Simulation summary

orthorhombic yttrium orthoferrite by DFT (LDA) → unit-cell edge length a 5.427 Å, unit-cell parameter b 7.227 Å, c-axis length 5.002 Å [expt.: a = 5.603, b = 7.641, c = 5.296 Å (powder XRD, on the paper's own axes)]
C15 ZrZn₂ (Fd3̄m) by rVV10 → unit-cell edge length a 7.430 Å [expt.: a = 7.39 Å (cubic)]
D022 tantalum trialuminide (I4/mmm) by revTPSS → unit-cell edge length a 3.829 Å, c-axis length 8.496 Å [expt.: a = 3.841, c = 8.54 Å]
xenotime erbium phosphate by AM05 → unit-cell edge length a 6.852 Å, c-axis length 5.954 Å [expt.: a = 6.863, c = 6.007 Å (zircon)]
double perovskite Cs₂TlAgBr₆ by HSE06+D3 → unit-cell edge length a 11.003 Å [expt.: a = 11.08 Å]
tetragonal diiron boride (I4/mcm) by PBE0 → unit-cell edge length a 5.108 Å, c-axis length 4.305 Å [expt.: a = 5.109, c = 4.249 Å]
CsGdZnTe3 (Cmcm) by optB88-vdW → unit-cell edge length a 4.448 Å, unit-cell parameter b 16.720 Å, c-axis length 11.778 Å [expt.: a = 4.416, b = 16.715, c = 11.699 Å (153 K, X-ray diffraction, on the paper's own axes)]
B1 strontium telluride by hybrid DFT (HSE06) → unit-cell edge length a 6.696 Å [expt.: a = 6.66 Å (NaCl type, 298 K)]
Pt2Si (I4/mmm) by BEEF-vdW → unit-cell edge length a 3.990 Å, c-axis length 6.027 Å [expt.: a = 3.933, c = 5.91 Å]
KBaB5O9 (P21/c) by revTPSS → unit-cell edge length a 6.711 Å, unit-cell parameter b 14.630 Å, c-axis length 8.617 Å, unit-cell angle β 104.41 degrees
rhombohedral Cr₂(SO₄)₃ (chromium(III) sulfate) (R3̄) by RPBE → unit-cell edge length a 8.357 Å, c-axis length 22.538 Å [expt.: a = 8.132, c = 21.943 Å (hexagonal)]
HgSO4 (Pmn21) by BLYP → unit-cell edge length a 6.504 Å, unit-cell parameter b 5.337 Å, c-axis length 5.347 Å [expt.: a = 6.581, b = 4.785, c = 4.821 Å (diffraction, on the paper's own axes)]
orthorhombic GdScO₃ (gadolinium scandate) (Pnma) by rev-vdW-DF2 → unit-cell edge length a 5.755 Å, unit-cell parameter b 7.942 Å, c-axis length 5.481 Å [expt.: a = 5.745, b = 7.929, c = 5.481 Å (diffraction, on the paper's own axes)]
Heusler Pd₂HfAl (Fm3̄m) by SCAN → unit-cell edge length a 6.341 Å [expt.: a = 6.376 Å (L2_1 Heusler, polycrystal, powder XRD)]
wurtzite zinc oxide by DFT (r2SCAN) → unit-cell edge length a 3.236 Å, c-axis length 5.210 Å [expt.: a = 3.249, c = 5.207 Å (wurtzite, 300 K)]
neodymium orthoferrite perovskite by HSEsol → unit-cell edge length a 5.564 Å, unit-cell parameter b 7.690 Å, c-axis length 5.398 Å [expt.: a = 5.579 Å (polycrystal, 295 K, powder XRD, on the paper's own axes)]
LiIn (Fd-3m) by r2SCAN+D4 → unit-cell edge length a 6.802 Å [expt.: a = 6.797 Å (NaTl type, powder, 300 K, X-ray Guinier diffraction)]
trigonal Mg₄Nb₂O₉ (P3̄c1) by DFT (LDA) → unit-cell edge length a 5.105 Å, c-axis length 13.834 Å [expt.: a = 5.161, c = 14.028 Å (diffraction)]
stannite copper zinc germanium selenide (I4̄2m) by r2SCAN+D4 → unit-cell edge length a 5.553 Å, c-axis length 11.153 Å [expt.: a = 5.606 Å (reported as stannite, Cu/Zn disorder likely, X-ray diffraction)]
monoclinic ordered Ba₀.₆Sr₀.₄TiO₃ (C2/m) by BEEF-vdW → unit-cell edge length a 16.959 Å, unit-cell parameter b 5.659 Å, c-axis length 6.931 Å, unit-cell angle β 105.79 degrees
ScNi (Pm-3m) by hybrid DFT (HSE06) → unit-cell edge length a 3.153 Å [expt.: a = 3.171 Å (diffraction)]
orthorhombic AlO(OH) (aluminum oxyhydroxide) (Pmn2₁) by LAK → unit-cell edge length a 2.839 Å, unit-cell parameter b 4.272 Å, c-axis length 4.748 Å [expt.: a = 2.832, b = 4.224, c = 4.713 Å (diffraction, on the paper's own axes)]
K3YF6 (P21/c) by HSE06+D3 → unit-cell edge length a 6.252 Å, unit-cell parameter b 6.521 Å, c-axis length 10.767 Å, unit-cell angle β 124.27 degrees [expt.: a = 6.338, b = 6.543 Å (single crystal, single-crystal X-ray diffraction, on the paper's own axes)]
trigonal Ba₃Bi₂TeO₉ (P3̄c1) by optB86b-vdW → unit-cell edge length a 6.224 Å, c-axis length 14.786 Å [expt.: a = 6.183, c = 14.864 Å (diffraction)]
monoclinic perovskite bismuth manganite (C2/c) by BLYP → unit-cell edge length a 9.930 Å, unit-cell parameter b 5.819 Å, c-axis length 10.179 Å, unit-cell angle β 112.92 degrees [expt.: a = 9.552, b = 5.627, c = 9.878 Å (single crystal, 300 K, single-crystal X-ray diffraction, on the paper's own axes)]
kesterite-type copper zinc germanium sulfide by r2SCAN+D3 → unit-cell edge length a 5.278 Å, c-axis length 10.467 Å [expt.: a = 5.342, c = 10.51 Å (X-ray diffraction)]
β-silver molybdate by DFT (PBEsol) → unit-cell edge length a 9.218 Å [expt.: a = 9.26 Å (spinel)]
MnPt (P4/mmm) by BLYP → unit-cell edge length a 2.869 Å, c-axis length 3.751 Å [expt.: a = 2.83, c = 3.66 Å (diffraction)]
orthorhombic SbSBr (antimony sulfobromide) (Pnma) by HSE06+D3 → unit-cell edge length a 8.098 Å, unit-cell parameter b 3.897 Å, c-axis length 9.594 Å [expt.: a = 8.178, b = 3.934, c = 9.7 Å (diffraction, on the paper's own axes)]
tetragonal lanthanum oxychloride (P4/nmm) by hybrid DFT (HSE06) → unit-cell edge length a 4.113 Å, c-axis length 6.946 Å [expt.: a = 4.12, c = 6.882 Å (298 K, X-ray powder diffraction)]
orthorhombic CeNiC₂ (Amm2) by DFT (r2SCAN) → unit-cell edge length a 3.872 Å, unit-cell parameter b 4.504 Å [expt.: a = 3.875, b = 4.548, c = 6.16 Å (orthorhombic CeNiC2-type, 300 K, Amm2 setting, powder XRD, on the paper's own axes)]
cubic pyrochlore silver antimonate by vdW-DF2 → unit-cell edge length a 10.624 Å [expt.: a = 10.32 Å (pyrochlore type, X-ray powder diffraction)]